Calculated properties

formula & symmetry & lab value & functional & V/N [A^3/atom] \\
\hline
TlVO2(TeO3) & Pna21 & - & r2SCAN meta-GGA & 15.6 \\
ScVB4 & P6/mmm, no. 191 & - & r2SCAN meta-GGA & 8.8 \\
KAcHf2O6 & Pmn2_1, no. 31 & - & DFT (PBEsol) & 13.8 \\
Zr5CdP4 & P-3m1, no. 164 & - & r2SCAN meta-GGA & 19.6 \\
Hg2AsCl & Pmma & - & r²SCAN+D4 & 29.3 \\
CsH & P6_3/mmc, no. 194 & CsH (Fm-3m): volume 32.40 Å³/atom (diffraction) & r²SCAN+rVV10 & 30.1 \\
HgCdSiTe4 & P-42_1m, no. 113 & - & r2SCAN meta-GGA & 34.8 \\
zircon-type SmVO4 & - & volume 13.89 Å³/atom (diffraction) & r2SCAN meta-GGA & 14.0 \\